LaCO (C2/m): calculated and measured properties

Formation energy: calculated: r2SCAN -2.127 eV/atom; r2SCANh -2.153 eV/atom; vdW-DF3-opt2 -2.04 eV/atom; HSE06 -1.997 eV/atom; r2SCAN+rVV10 -2.148 eV/atom; MACE-MPA-0 (machine-learned potential) -2.048 eV/atom; PBEsol -1.906 eV/atom | expt.: -1339 kJ/mol for La2O2C2, or -2.313 eV/atom (formation enthalpy, CO equilibrium pressure over La2O3 + C)